Computed values

## La2Y2Si3 in P-6m2, at 4.5 GPa
r²SCAN results
volume: 29.3 Å³ per atom

## NbW2Mo in P2/m, +1% biaxial strain in the (001) plane
r²SCAN results
longest distance from Mo to its first shell of neighbours: 2.791 Å
strain normal to the (001) plane: -0.898 %

## PtPd3CuAl3 in P4mm, -3.6% biaxial strain in the (100) plane
SevenNet-0 (machine-learned potential) results
energy relative to the unstrained cell: 7.052 meV/atom
mean in-plane stress, positive in tension: -2.481 GPa

## CdHgZnTe₃ in Imm2, biaxially strained by -3% in the (001) plane
r²SCAN results
volume: 32.2 Å³ per atom

## W
revPBE results
elastic constant C44: 143.8 GPa
Poisson's ratio (Hill average): 0.287
longitudinal speed of sound in a polycrystal: 5.134 km/s
transverse speed of sound in a polycrystal: 2.808 km/s
elastic Debye temperature: 368.0 K
expt.: C44 151.5 GPa (single crystal), Poisson's ratio 0.283 (298 K), longitudinal speed of sound 5410 m/s, transverse speed of sound 2870 m/s (bcc), Debye temperature 310 K (bcc, mean value)

## ordered W₀.₇₅Mo₀.₂₅S₂ in P6̄m2, [0001], [112̄0] shear strain component = +1.2%
HSE06@PBE results
calculated band gap: 1.43 eV
expt.: W0.75Mo0.25S2 (alloy, P63/mmc): optical gap 1.9 eV (1 layer, reflectance contrast at room temperature)

## HfNbC₂ in P6̄m2
MACE-MPA-0 (machine-learned potential) results
volume: 12.4 Å³ per atom

## Cu2IrGa in Fm-3m, at 5 GPa
TPSS results
density of states within about 0.2 eV of the Fermi level: 0.432 states/eV per atom
mean Fermi velocity: 7.031 10⁵ m/s

## ordered Sc₀.₅In₀.₅N in C2/m, under uniaxial strain of +1.2% in the [001] direction
PBE results
volume: 12.4 Å³ per atom

## ordered CdS₀.₈Se₀.₂ in R3m, at a pressure of 2 GPa
Stillinger-Weber (force field) results
volume: 24.6 Å³ per atom

## tetragonal perovskite PbTiO₃, +1.5% strain along [110], no Poisson relaxation
PBE results
energy relative to the unstrained cell: 1.798 meV/atom
uniaxial stress, positive in tension: 3.087 GPa

## Cs₃As in Fm3̄m, at a pressure of 2 GPa
PBE results
calculated smallest direct gap: 1.208 eV

## SiC in P-6m2
LDA results
volume: 8.9 Å³ per atom
expt.: SiC (R3m): volume 10.35 Å³/atom (diffraction)

## ordered PbZr₀.₅Ti₀.₅O₃ in Amm2
MACE-MPA-0 (machine-learned potential) results
volume: 14.4 Å³ per atom

## PbHg₂S₂Se in P3m1
PBEsol results
remark: doubtful: the gap is so narrow that the bands may be inverted
hole mass (harmonic mean over directions): 0.740 m_e

## baddeleyite-type TiO₂
PBE results
formation energy: -3.01 eV per atom
expt.: TiO2 (rutile, P42/mnm): formation enthalpy -226 kcal/mol, or -3.27 eV/atom (298 K)

## GePdNi2Si4 in Pm
PET-OMat-S (machine-learned potential) results
shear modulus (Hill average): 35.59 GPa
Young's modulus (Hill average): 97.66 GPa

## Ru
PBE results
elastic Debye temperature: 554.0 K
expt.: Debye temperature 600 K (0 K)

## ordered Mg₀.₂Zn₀.₈O in I4̄m2, under uniaxial strain of -2.25% in the [001] direction
SevenNet-0 (machine-learned potential) results
energy relative to the unstrained cell: 0.919 meV/atom
uniaxial stress, positive in tension: -1.011 GPa

## ordered Zr₀.₇₅Hf₀.₂₅O₂ in P4̄m2, biaxially strained by -1.5% in the (110) plane
SevenNet-0 (machine-learned potential) results
volume: 11.4 Å³ per atom

## CoPd₃Si₄ in Pm
optB88-vdW results
remark: doubtful: it includes the strain energy of another functional's geometry
formation energy: -0.42 eV per atom

## CrGaBr₆, 2D slab
LDA results
ionization potential: 6.65 eV

## Al₄TiC₄ in P3̄m1
SevenNet-0 (machine-learned potential) results
volume: 11.3 Å³ per atom

## GaAs, +2.4% biaxial strain in (110), no Poisson relaxation
PBE results
energy relative to the unstrained cell: 11.31 meV/atom
mean in-plane stress, positive in tension: 3.180 GPa

## Fe₂AuNi in P2/m
PBE results
density of states within about 0.2 eV of the Fermi level: 0.858 states/eV per atom
mean Fermi velocity: 3.390 10⁵ m/s
spin polarisation near the Fermi level: -61.56 %
largest spin moment on one atom: 2.799 μB

## Ge₂Bi₂STe₄ in Cm
PBEsol results
remark: doubtful: it includes the strain energy of another functional's geometry
formation energy: -0.09 eV per atom

## θ-Ni₂Si in P6₃/mmc
LDA results
volume: 10.4 Å³ per atom
expt.: volume 10.22 Å³/atom (diffraction)

## stannite-type CuZn₂GaS₄, under uniaxial strain of -0.75% in the [001] direction
PBEsol results
lowest optical phonon at the zone centre (negative if imaginary): 87.09 cm⁻¹

## HfMoN2 in Pnnm, +1% uniaxial strain along [010]
PET-OMAD-S (machine-learned potential) results
energy relative to the unstrained cell: 1.836 meV/atom
uniaxial stress, positive in tension: 5.488 GPa

## In₂CS in R3m
PBEsol results
formation energy: 0.26 eV per atom

## Ga₂NAs in P4̄m2
PBE results
volume: 17.1 Å³ per atom

## Nb₃MoO₆ in R3, biaxially strained by +0.5% in the (0001) plane
r²SCAN results
volume: 11.4 Å³ per atom